- Cd4Hg3Te7 (space group C2): HSE06 calculated widest gap near the Fermi level 0.735 eV, calculated gap between filled and empty levels 0.735 eV
- tetragonal indium monotelluride, substitutional Bi impurity at the In site (4-fold site), 1 out of 16: HSE06 (remark: doubtful) calculated widest gap near the Fermi level 0.211 eV, calculated gap between filled and empty levels 0.211 eV; vs measured: undoped InTe (tetragonal TlSe-type, I4/mcm): band gap 0.4 eV (77 K, scanning tunnelling spectroscopy)
- BaHf2O5 (space group C2/m): HSE06 calculated widest gap near the Fermi level 5.214 eV, calculated gap between filled and empty levels 5.214 eV
- cubic perovskite rubidium calcium hydride: HSE06 calculated widest gap near the Fermi level 4.456 eV, calculated gap between filled and empty levels 4.456 eV
- MgP2 (space group Cmce), substitutional Sb impurity at the P site (3-fold site), 1 out of 48: RS-DDH calculated widest gap near the Fermi level 1.184 eV, calculated gap between filled and empty levels 1.184 eV
- PbSe3 (space group Pnma): HSE06 calculated widest gap near the Fermi level 0.440 eV, calculated gap between filled and empty levels 0.440 eV
- antiperovskite Sr3GeO (space group Pnma): HSE06 calculated widest gap near the Fermi level 0.736 eV, calculated gap between filled and empty levels 0.736 eV
- CaGeO3 perovskite (space group Pnma), Sn substituting for Ge, 1 in 8: PBEsol0 calculated widest gap near the Fermi level 4.931 eV, calculated gap between filled and empty levels 4.931 eV
- sodium hexafluorotitanate (space group P-31m): B3LYP calculated widest gap near the Fermi level 7.283 eV, calculated gap between filled and empty levels 7.283 eV
- FrZnAs (space group P63/mmc), substitutional Cd impurity at the Zn site, 1 out of 8: HSE06 calculated widest gap near the Fermi level 0.558 eV, calculated gap between filled and empty levels 0.558 eV
- ordered Ga0.875Al0.125Te0.375Se0.625 (space group P3m1), substitutional Br impurity at the Se site (site 2 of 5), 1 out of 15: HSE06+D3(BJ) (remark: doubtful) calculated widest gap near the Fermi level 0.667 eV, net spin moment of the cell 1 μB
- ordered Mg0.5Hg0.5Te (space group P3m1), substitutional Ag impurity at the Mg site, 1 out of 9: LAK calculated widest gap near the Fermi level 0.599 eV, calculated gap between filled and empty levels 0.000 eV
- NaSrLaBr6 (space group P3), neutral H interstitial, cell size N_atoms = 27: r²SCAN+D3(BJ) calculated widest gap near the Fermi level 2.031 eV, calculated gap between filled and empty levels 2.031 eV
- Ag2ZnSiS4 (space group Pc): HSE06 calculated widest gap near the Fermi level 2.926 eV, calculated gap between filled and empty levels 2.926 eV; vs measured: optical gap 3.28 eV
- HfAt4 (space group P-1), substitutional Zr impurity at the Hf site, 1 out of 6: PBEsol calculated widest gap near the Fermi level 1.425 eV, calculated gap between filled and empty levels 1.425 eV
- Fe3Al2Si3 (space group P-1), substitutional Ga impurity at the Al site (15-fold site), 1 out of 8: HSE06 calculated widest gap near the Fermi level 1.059 eV, calculated gap between filled and empty levels 1.059 eV; vs measured: undoped Fe3Al2Si3 (P-1): band gap 0.18 eV (polycrystal, Arrhenius plot of resistivity)